First-principles data

crystal  symmetry  system  method  volume [Å³ per atom]  experiment
B1 GaP  -  -  MACE-MPA-0 (machine-learned potential)  16.8  GaP (F-43m): volume = 20.24 Å³/atom (diffraction)
In6AlN2As5  Cm, no. 8  -  PBE  24.7  -
Sn2CGe  R3m  +0.75% biaxial strain in the (0001) plane  MACE-MPA-0 (machine-learned potential)  22.4  -
MAX-phase Ti2AlN  -  -1.6% isotropic strain within the (0001) plane  SevenNet-0 (machine-learned potential)  13.1  -